Calculated properties

Formula	Space group	Case	experiment	Functional	Remark	ω<sub>max</sub>(Γ) [cm^-1]
theta-Al<sub>2</sub>O<sub>3</sub>	-	+0.5% [010] uniaxial strain	unstrained Al2O3 (corundum, R-3c): highest zone-centre phonon = 751 cm⁻¹ (ceramic, Raman backscattering)	rigid-ion Morse (force field)	without LO-TO splitting	931
IrWO<sub>5</sub>	Amm2, orthorhombic	-	-	PBEsol	without LO-TO splitting	952
β-GaN	-	P = 4.5 GPa	GaN (F-43m) at ambient pressure: highest zone-centre phonon = 552 cm⁻¹	PBE	without LO-TO splitting	537
YNbO<sub>4</sub>	Cmmm, orthorhombic	-	YNbO4 (M fergusonite (monoclinic), C2/c): highest zone-centre phonon = 815 cm⁻¹ (powder, Raman-active modes only, Raman spectroscopy)	SevenNet-0 (machine-learned potential)	without LO-TO splitting	742
Fe<sub>2</sub>Co<sub>2</sub>Pt	I4mm, tetragonal	-	-	MACE-MPA-0 (machine-learned potential)	doubtful: it relaxed to a cell whose proportions differ from the given one's by over 8%; without LO-TO splitting	235
CdSnSTe	P4/mmm, tetragonal	-	-	PET-OMat-S (machine-learned potential)	without LO-TO splitting	157
Co<sub>3</sub>Ni<sub>2</sub>Si<sub>10</sub>	I4/mmm, tetragonal	-	-	MACE-MPA-0 (machine-learned potential)	without LO-TO splitting	364
Ta2MoN3	P-6	-	-	MACE-MPA-0 (machine-learned potential)	without LO-TO splitting	467
CuPt-ordered InGaAs2	R3m	+2.4% biaxial strain in the (0001) plane	-	PBEsol	without LO-TO splitting	247
fluorite-type SiO2	Fm-3m	-	SiO2 (rutile (stishovite), P42/mnm): highest zone-centre phonon = 967 cm⁻¹ (Raman scattering)	PBE	without LO-TO splitting	606
Pb<sub>6</sub>Se<sub>3</sub>TeS<sub>2</sub>	P2, monoclinic	-	-	PET-OMat-S (machine-learned potential)	without LO-TO splitting	192
YCoCu	Imma	-	-	MACE-MPA-0 (machine-learned potential)	without LO-TO splitting	230
MnFeTi<sub>2</sub>O<sub>6</sub>	R3, rhombohedral	-	-	MACE-MPA-0 (machine-learned potential)	not the ground state; without LO-TO splitting	730
B2 PtAl	-	(001) biaxial strain, ε<sub>∥</sub> = +1.5%, ε<sub>⊥</sub> = 0	-	PET-OMAD-S (machine-learned potential)	without LO-TO splitting	207
AgPtCu	P3m1, trigonal	-	-	PET-OMat-S (machine-learned potential)	without LO-TO splitting	214
CoPtAsI	P3m1	-	-	SevenNet-0 (machine-learned potential)	without LO-TO splitting	264
CoNiGe4	R-3m	-	-	LDA	without LO-TO splitting	247
ordered Hf<sub>0.5</sub>Ti<sub>0.5</sub>O<sub>2</sub>	I-4m2, tetragonal	+1% (001) biaxial strain	-	PBEsol	without LO-TO splitting	660
ScAlO<sub>3</sub>	C2/m, monoclinic	-	-	rigid-ion Morse (force field)	without LO-TO splitting	838
InTe	C2/m, monoclinic	-	-	LDA	without LO-TO splitting	187
TiSi<sub>2</sub>C<sub>3</sub>	P3m1, trigonal	-	-	PET-OMat-S (machine-learned potential)	without LO-TO splitting	857
HfZrCuP	P2<sub>1</sub>/m, monoclinic	-	-	MACE-MPA-0 (machine-learned potential)	without LO-TO splitting	314
2H-Ge	-	applied [1-100]–[0001] shear of +1.5%	unstrained Ge (4-layer polytype, P63/mmc): highest zone-centre phonon = 299 cm⁻¹ (powder, Raman)	Tersoff (force field)	without LO-TO splitting	333
WMoN2	Pmm2	-	-	PET-OMat-S (machine-learned potential)	without LO-TO splitting	587